Computed values

| Formula | Space group | Case | expt. | Functional | Remark | Result |
|---|---|---|---|---|---|---|
| NbMoS4 | P-6m2 | +4.5% biaxial strain in the (0001) plane | - | PBE+D3(BJ) | - | lattice constant a 3.371 Å; cell parameter along the c axis 11.83 Å; mass density 4.522 g/cm³; average distance from each atom to its closest neighbor 2.469 Å; minimum distance from S to its nearest neighbors 2.454 Å; longest S–neighbour distance in the first coordination sphere 2.484 Å |
| GeSiO4 | P321 | - | - | r2SCAN | - | lattice constant a 5.104 Å; cell parameter along the c axis 8.888 Å; mass density 2.728 g/cm³; average distance from each atom to its closest neighbor 1.659 Å |
| yavapaiite-type BaSnP2O8 | - | uniaxial strain ∥ [010]: -4.5%, transverse dimensions constant | - | MACE-MPA-0 (machine-learned potential) | - | energy difference ΔE with respect to the unstrained lattice 17.81 meV/atom; tension-positive uniaxial stress -8.840 GPa |
| LiMg | P4/mmm, tetragonal | - | - | PBEsol | doubtful: the k-mesh, or the interpolation on it, may be too coarse | second-order elastic constant C11 39.42 GPa; second-order elastic constant C12 18.92 GPa; second-order elastic constant C13 22.08 GPa; second-order elastic constant C33 31.35 GPa |
| Hf3TiO8 | Cmmm, orthorhombic | - | - | PBE | - | mean atomic volume 10.6 Å³/atom |
| cobalt aluminate | Fd-3m, cubic | -2.4% axial strain in the [110] direction | - | PET-OMat-S (machine-learned potential) | - | energy difference ΔE with respect to the unstrained lattice 4.196 meV/atom; tension-positive uniaxial stress -5.980 GPa |
| InSb | Immm | - | InSb (F-43m): volume 33.85 Å³/atom (diffraction) | PBEsol | - | mean atomic volume 26.6 Å³/atom |
| HfZrO4 | P-4m2 | +0.8% uniaxial strain along [001] | - | optB88-vdW | - | theoretical VBM–CBM gap 4.25 eV |
| Ta2NbC3 | P-3m1 | - | - | WC | - | formation energy -0.72 eV per atom |
| MoSeTe | P-6m2 | +2% biaxial strain in the (0001) plane, other dimensions held | - | PBE0@PBE | - | theoretical min. direct gap 1.676 eV |
| Ti6NbN7 | R-3m, rhombohedral | at 9 gigapascals | - | PBEsol | - | DOS within ~0.4 eV of EF 0.412 states/eV per atom |
| Na3AgCr2O6 | P6322, hexagonal | - | - | r2SCAN | - | largest on-site spin moment 2.840 μB |
| VNbS4 | P21/c, monoclinic | - | - | HSE06+D3(BJ) | - | theoretical VBM–CBM gap 0.00 eV |
| pyrochlore Hg2Ta2O7 | - | - | band gap 1.8 eV (n-type electrode) | LDA (VWN) | - | theoretical VBM–CBM gap 0.53 eV |
| NiTaNbMo3 | Cmm2, orthorhombic | - | - | LDA | - | mass density 11.50 g/cm³; average distance from each atom to its closest neighbor 2.586 Å; lattice constant a 3.211 Å; b 4.287 Å; cell parameter along the c axis 13.02 Å; avg. NN distance at the Ni site (14 neighbors) 2.757 Å |
| Re2S3Te | P3m1, trigonal | - | - | PBE+D3(BJ) | - | mass density 8.854 g/cm³; average distance from each atom to its closest neighbor 2.445 Å; lattice constant a 3.227 Å; cell parameter along the c axis 12.40 Å; avg. NN distance at the Re site (6 neighbors) 2.483 Å |
| In4P2AsSb | R3m, rhombohedral | -0.8% biaxial strain parallel to (0001) | - | PBE | - | theoretical VBM–CBM gap 0.00 eV |
| MgZn3O4 | Pmm2, orthorhombic | -1.6% axial strain in the [100] direction | - | r2SCAN | doubtful | hole effective mass (harmonic mean over directions) 0.732 m₀ |
| MoSTe | - | sheet, -1% uniaxial strain along a shortest lattice vector | - | PBEsol | doubtful | ionisation energy 5.83 eV |
| Sn2GeSi5 | Cmm2, orthorhombic | - | - | PET-OMat-S (machine-learned potential) | - | lowest optical-branch frequency at the BZ center (negative for an imaginary mode) 63.34 1/cm |
| InBAsSb | R3m, rhombohedral | - | - | rSCAN | - | theoretical VBM–CBM gap 0.00 eV |
| MgO | Fm-3m | +1.6% biaxial strain in the (001) plane | unstrained MgO (Fm-3m): volume 9.35 Å³/atom (300 K, diffraction) | rigid-ion Morse (force field) | - | mean atomic volume 9.7 Å³/atom |
| KBiHf2O6 | Amm2 | - | - | SevenNet-l3i5 (machine-learned potential) | - | formation energy -2.70 eV per atom |
| LiReSbBi | I4/mmm, tetragonal | - | - | MACE-MPA-0 (machine-learned potential) | - | formation energy 0.30 eV per atom |